DFT results

Formula  Space group  Functional  Result  measured
hexagonal SrNiO3  P63/mmc  r2SCAN+U  heat of formation -1.85 eV atom⁻¹  -
monoclinic Cu2GeS3  Cc  HSE06+D3  calculated Eg 1.51 eV  band gap = 1.59 eV (exciton photoluminescence)